{"formula": "Ge2SSe", "sg": "Pmn21", "case": "-0.5% biaxial strain in the (010) plane", "xc": "rev-vdW-DF2", "volume [Å3/atom]": 22}
{"formula": "HfZr3Ti2N6 (hafnium zirconium titanium nitride)", "sg": "P-3m1", "case": "uniaxial strain ∥ [11-20]: +1%", "xc": "PBEsol", "volume [Å3/atom]": 11}
{"formula": "Li-Sc-Ta compound Li2ScTa", "sg": "Pmm2", "case": "uniaxial strain ∥ [100]: +1.5%", "xc": "PBEsol", "volume [Å3/atom]": 19}
{"formula": "lanthanum ferrite", "sg": "Pnma", "case": "+0.75% equibiaxial strain in (010)", "experiment": "unstrained LaFeO3 (Pnma): volume 12.10 Å³/atom (50 K, diffraction)", "xc": "PBEsol", "volume [Å3/atom]": 11}
{"formula": "VNb2GeSi5", "sg": "I4mm", "case": "P = 9 GPa", "xc": "PBE", "volume [Å3/atom]": 14}
{"formula": "Sn4SeTe3", "sg": "P4/mmm", "case": "-4.5% equibiaxial strain in (001)", "xc": "PBE", "volume [Å3/atom]": 29}
{"formula": "Hf2N2S", "sg": "P63/mmc", "xc": "PBE", "volume [Å3/atom]": 14}
{"formula": "silica", "sg": "Pna21", "case": "uniaxial strain ∥ [001]: -0.75%", "experiment": "unstrained SiO2 (P3221): volume 12.54 Å³/atom (diffraction)", "xc": "non-SCC DFTB (tight binding)", "volume [Å3/atom]": 14}
{"formula": "manganese telluride", "sg": "P63/mmc", "case": "+1% equibiaxial strain in (0001)", "experiment": "unstrained MnTe (Fm-3m): volume 26.73 Å³/atom (diffraction)", "xc": "PBEsol", "volume [Å3/atom]": 21}
{"formula": "stannite Cu2CdSnSe4", "sg": "I-42m", "experiment": "volume 24.26 Å³/atom (diffraction)", "xc": "PBEsol", "volume [Å3/atom]": 24}
{"formula": "MgZnTe2", "sg": "P3m1", "case": "+2.4% biaxial strain in the (0001) plane", "xc": "LDA", "volume [Å3/atom]": 31}
{"formula": "V3Sb2Se3", "sg": "P-62m", "case": "uniaxial strain ∥ [0001]: -1.2%", "xc": "PBEsol", "volume [Å3/atom]": 19}